Calculated properties

Formula & Space group & System & Method & Remark & Result & expt. \\
\hline
BaAu5 & P6/mmm, No. 191 & - & vdW-DF2 & - & mean atomic volume 25.7 A^3/atom & volume 21.23 Å³/atom (diffraction) \\
MoPtSe2Te2 & - & 2D sheet & DFT (LDA) & doubtful & work function Φ 4.73 eV & - \\
bcc Mo & - & - & SCAN & - & mean atomic volume 15.6 A^3/atom & volume 15.57 Å³/atom (diffraction) \\
BaPbHf2O6 & Pmm2, No. 25 & uniaxial [001] strain of +0.8% & SCAN & doubtful & harmonic average of the effective mass of holes over crystal directions 1.651 m_0 & - \\
Sc3SnC & Pm-3m & on the lattice of Sc3AlC & PET-OMat-S (machine-learned potential) & - & bulk modulus K 108 GPa & - \\
PbSnCl4 & - & 2D sheet, with the lattice vectors of PbSnBr4 & DFT-PBEsol & - & electron affinity χ 4.49 eV & - \\
MnCo2Ni & Pmm2 & - & PET-OMat-S (machine-learned potential) & - & lowest optical phonon frequency at Γ (imaginary shown as negative) 143.9 cm-1 & - \\
As2Te2Se & R3m, No. 160 & - & PBE+D4 & - & mean atomic volume 25.3 A^3/atom & - \\
ordered W0.5Mo0.5S2 & Pm, No. 6 & - & DFT-HSE06 & - & calculated lowest direct bandgap 2.140 eV & W0.5Mo0.5S2 (alloy, P63/mmc): smallest direct gap 1.86 eV (300 K, A exciton transition energy, exciton binding not added) \\
VSn2S6 & P-3m1, No. 164 & under 1 GPa pressure & rev-vdW-DF2 & - & total magnetic moment per atom 0.11 μ_B/atom & - \\
WSn4S10 & P-3m1 & - & rVV10 & - & ΔE_f -0.47 eV/atom & - \\
B1 KCl & - & - & DFT (LDA) & - & mean atomic volume 28.2 A^3/atom & volume 31.08 Å³/atom (298 K, diffraction) \\
ordered SnS0.5Se1.5 & P-3m1, No. 164 & - & PBE+D3(BJ) & doubtful: it relaxed to a cell whose proportions differ from the given one's by over 8% & DOS within ~0.4 eV of E_F 0.448 states/eV per atom & - \\
WMo3N4 & C2/m & -1.2% biaxial strain in the (100) plane & DFT-PBEsol & - & mean atomic volume 9.7 A^3/atom & - \\
ordered In0.25Ga0.25Al0.5N & P3m1, No. 156 & biaxially strained by +2% in the (11-20) plane & SevenNet-0 (machine-learned potential) & - & mean atomic volume 12.5 A^3/atom & - \\
GeSiO4 & F-43m & - & HSE06@PBE & - & calculated energy gap 6.23 eV & - \\
Ga4PAs3 & Pmm2 & - & PET-MAD-S 1.6 (machine-learned potential) & - & ΔE_f -0.46 eV/atom & - \\
PtCrO2 & R-3m, No. 166 & - & DFT-PBEsol & not the ground state; doubtful & DOS within ~0.2 eV of E_F 0.170 states/eV per atom; DOS spin polarization near E_F 5.17 % & - \\
Ga3Sb2As & P3m1, No. 156 & biaxially strained by +1.5% in the (0001) plane & DFT-r2SCAN & doubtful: so small a gap may close between the k-points & calculated energy gap 0.02 eV & - \\
In3BN4 & P3m1, No. 156 & - & SevenNet-0 (machine-learned potential) & - & mean atomic volume 13.7 A^3/atom & - \\
MnVAs2 & P-3m1 & - & DFT-PBEsol & - & ΔE_f -0.35 eV/atom & - \\
Sr2CuBiO6 & Fm-3m & - & DFT-PBEsol & - & ΔE_f -1.66 eV/atom & - \\
WMo2ReSe8 & Pmm2, No. 25 & biaxially strained by +1% in the (010) plane & PBE+D3(BJ) & - & DOS within ~0.4 eV of E_F 0.235 states/eV per atom; strain energy per atom 2.171 meV atom⁻¹; mean in-plane stress σ_∥ (positive = tensile) 1.841 GPa & - \\
zinc-blende InP & - & uniaxially strained by +2% along [111], zero transverse strain & PBE+D3(BJ) & - & harmonic average of the effective mass of holes over crystal directions 0.090 m_0; strain energy per atom 3.818 meV atom⁻¹; σ (uniaxial, tension positive) 2.341 GPa & unstrained InP (F-43m): hole mass 0.6 m_e (300 K) \\
Mg3Pb3Zn2S8 & C2/m & - & DFT-r2SCAN & - & mean atomic volume 20.9 A^3/atom & - \\
SrI2 & Fm-3m & - & MACE-MPA-0 (machine-learned potential) & - & G_Hill 4.58 GPa; Young's modulus E in the Hill approximation 12.94 GPa; elastic tensor component C11 52.44 GPa; elastic tensor component C12 10.49 GPa; elastic tensor component C44 0.35 GPa; ν (Hill average) 0.412 & - \\
hcp Pd & P63/mmc & +4.5% shear strain between [1-100] and [0001] & DFT-r2SCAN & without LO-TO splitting & highest phonon wavenumber at q = 0 (without LO–TO splitting) 215 cm-1 & - \\
ordered In0.5Al0.5P0.5As0.5 & Pmm2, No. 25 & - & DFT-PBE & - & calculated density 4.141 g cm⁻³; mean distance to the closest neighbouring atom 2.476 Å; lattice parameter along the a axis 4.106 Å; unit-cell parameter b 4.136 Å; unit-cell parameter c 5.848 Å; mean bond length between the Al site and its 4 nearest neighbours 2.453 Å & - \\
LaPtNiSi2 & I4mm, No. 107 & - & revPBE & - & mean atomic volume 17.9 A^3/atom & - \\
CsCl-type CoAl & - & - & DFT-PBE & without LO-TO splitting & highest phonon wavenumber at q = 0 (without LO–TO splitting) 327 cm-1 & - \\
NaMgF3 & Pnma, No. 62 & uniaxial [100] strain of +3% & DFT-PBE & - & calculated energy gap 6.93 eV & - \\
ordered Sc0.25Ga0.5Al0.25N & P-42m, No. 111 & - & revPBE & - & ΔE_f -0.95 eV/atom & - \\